- cobalt nickel silicide CoNiSi4 (C2/m), (001) facet, thickness t = 12.9 Å: PBE (remark: doubtful: it includes the strain energy of another functional's geometry) surface energy 1.69 J/m²
- zinc-blende BAs(110) surface, thickness t = 5.1 Å: PBE work function 5.51 eV
- H4CdZnO4 (P2/m), neutral vacant H site (VH) (site 2 of 2), periodic cell with 30 atoms: rev-vdW-DF2 net spin moment of the cell 0.992 μB, largest spin moment on one atom 0.291 μB
- titanium vanadium oxide TiVO4 (Pc): PBE density of states within about 0.4 eV of the Fermi level 0.352 states/eV per atom, spin polarisation near the Fermi level 91.84 %, largest spin moment on one atom 0.933 μB
- antifluorite K2Se (Fm-3m): LDA volume 34.2 Å³ per atom [experiment: volume = 37.69 Å³/atom (diffraction)]
- thallium oxide Tl2O (R-3m), freestanding sheet, 2-layer slab: HSE06 calculated band gap 1.27 eV
- Ti2HfCN2 (I4/mmm): PBE elastic constant C33 589.3 GPa, elastic constant C44 172.2 GPa, Poisson's ratio (Hill average) 0.210, longitudinal speed of sound in a polycrystal 7.849 km/s, transverse speed of sound in a polycrystal 4.753 km/s, elastic Debye temperature 710.5 K
- γ-InSe (R3m), neutral vacant Se site (VSe) (site 2 of 2), 28-atom cell, Se-rich growth conditions: LDA formation energy 2.27 eV
- ω-Zr: r2SCAN volume 23.1 Å³ per atom [experiment: Zr (Im-3m): volume = 23.72 Å³/atom (diffraction)]
- WSeTe (Pnma), freestanding sheet, 2-layer slab: LDA electron affinity 4.00 eV
- intermetallic V2WTi(110) surface (Fm-3m), thickness t = 6.5 Å: PBE density of states within about 0.2 eV of the Fermi level 1.577 states/eV per atom
- Ga4AlAs5 (Cm): MACE-MPA-0 (machine-learned potential) (remark: without LO-TO splitting) highest zone-center phonon frequency 332 cm⁻¹
- Hf2SnSiO8 (P-1): SevenNet-l3i5 (machine-learned potential) volume 11.4 Å³ per atom
- wurtzite CdTe(10-10) surface, thickness t = 4.0 Å: PBEsol ionization potential 5.34 eV [experiment: CdTe (phase not stated): ionisation energy = 5.78 eV (p-type, quoted as hole affinity)]
- tantalum molybdenum selenide TaMoSe4 (P-6m2), neutral vacant Se site (VSe) (next to 3 Mo), periodic cell with 24 atoms: r²SCAN+rVV10 density of states within about 0.4 eV of the Fermi level 0.446 states/eV per atom
- Ti2CN (R-3m), neutral N-on-C antisite defect (NC), 28 atoms per supercell, pure elements as reference: PET-OMAD-S (machine-learned potential) formation energy -2.01 eV
- SnBiSbTe4 (R3m): rev-vdW-DF2 lattice constant a 4.404 Å, lattice constant c 41.73 Å, density 6.821 g/cm³, mean distance to the nearest neighbour 3.102 Å, mean spacing of the layers 13.91 Å
- Si5Ge3 (P-43m): PBE formation energy 0.02 eV per atom
- iridium cobalt germanide IrCoGe2 (P2_1): MACE-MPA-0 (machine-learned potential) (remark: without LO-TO splitting) highest zone-center phonon frequency 276 cm⁻¹
- NbH (I4/mmm), (001) surface, 5.9 Å film: PET-MAD-S 1.6 (machine-learned potential) surface energy 2.62 J/m²
- indium gallium sulfide InGaS2 (R3m), freestanding sheet, 1L nanosheet: PBE+D3(BJ) formation energy -0.57 eV per atom
- tantalum niobium germanide Ta2NbGe6 (C222), (001) facet, thickness t = 13.6 Å: r2SCAN work function 4.45 eV
- rutile TiO2(001) surface, thickness t = 4.4 Å: LDA mean distance to the nearest neighbour 1.848 Å, distance between the film's outermost nuclei 2.824 Å, shortest distance between two atoms 1.831 Å
- indium aluminum oxide InAlO3 (R3c): AM05 formation energy -2.26 eV per atom
- Sb4S3Se3 (Pmc21), sheet, 1 layer: PBE+D3(BJ) (remark: doubtful) ionization potential 5.46 eV
- Si5C(11-20) surface (P3m1), thickness t = 3.6 Å: PBEsol electron affinity 4.34 eV
- In4AsN2Sb (Pmm2): PET-MAD-S 1.6 (machine-learned potential) formation energy 0.05 eV per atom
- BiSbSe2Te (R3m), freestanding sheet, 3-layer slab: PBE+D3(BJ) mean distance to the nearest neighbour 2.904 Å, height between the outermost atoms 26.49 Å, mean spacing of the layers 9.635 Å
- YSeH (P-6m2), neutral Li interstitial (Li(i)), periodic cell with 24 atoms: PBEsol largest shift of a host atom 0.099 Å
- Cd4HgTe3Se2 (Imm2): PBEsol volume 31.8 Å³ per atom
- intermetallic ScNi2 (Fd-3m), Fe atom occupying a Ni lattice site (FeNi), 1 out of 16: r2SCAN density of states within about 0.4 eV of the Fermi level 0.729 states/eV per atom, spin polarisation near the Fermi level -13.07 %, net spin moment of the cell 2.694 μB, largest spin moment on one atom 2.725 μB
- scandium aluminum oxide ScAlO3 (C2/m): PBE calculated smallest direct gap 4.051 eV